Computed values

## cubic CrZn in Pm3̄m
MACE-MPA-0 (machine-learned potential) results
remark: doubtful: the cell is unstable against strain in DFT
bulk modulus K: 97 GPa

## monoclinic VMoB₂ in Cm
PET-OMat-S (machine-learned potential) results
bulk modulus K: 281 GPa

## tetragonal Ru₃Mo₃Ni₂ in P4mm, same cell size and shape as W₃Mo₃Ni₂
PBEsol results
bulk modulus K: 202 GPa

## orthorhombic Ba₃Zn₂Ge₂ in Immm
PET-MAD-S 1.6 (machine-learned potential) results
bulk modulus K: 34 GPa

## rhombohedral SrNiBr₆ in R3̄
r²SCAN results
bulk modulus K: 27 GPa

## CePt2Al2 in P4/nmm
SevenNet-0 (machine-learned potential) results
bulk modulus K: 116 GPa

## rhombohedral BaGa₂GeO₆ in R3̄
SevenNet-l3i5 (machine-learned potential) results
bulk modulus K: 100 GPa

## orthorhombic Ba₂C₃ in Pnnm
MACE-MPA-0 (machine-learned potential) results
remark: doubtful
bulk modulus K: 39 GPa

## trigonal Mg₂VO₃ in P3̄m1
PET-OMat-S (machine-learned potential) results
remark: doubtful: it relaxed to a cell whose proportions differ from the given one's by over 8%
bulk modulus K: 147 GPa

## monoclinic Pt₁₆ZrBi in C2/m
r²SCAN results
bulk modulus K: 238 GPa

## 1T-TiS2 in P-3m1
rev-vdW-DF2 results
bulk modulus K: 42 GPa
experiment: bulk modulus = 45.9 GPa (by x-ray diffraction under pressure)

## triclinic Ag₄Ga₄S₆TeSe in P1
PET-MAD-S 1.6 (machine-learned potential) results
bulk modulus K: 54 GPa

## trigonal CaBeSbH in P3m1
HSE06 results
bulk modulus K: 56 GPa

## rhombohedral Ti₂GaAl₃ in R3̄m
HSE03 results
bulk modulus K: 121 GPa

## GdTiO3 in P63/mmc
MACE-MPA-0 (machine-learned potential) results
bulk modulus K: 161 GPa

## cubic K₂ZrPoO₆ in Fm3̄m
r²SCAN results
bulk modulus K: 148 GPa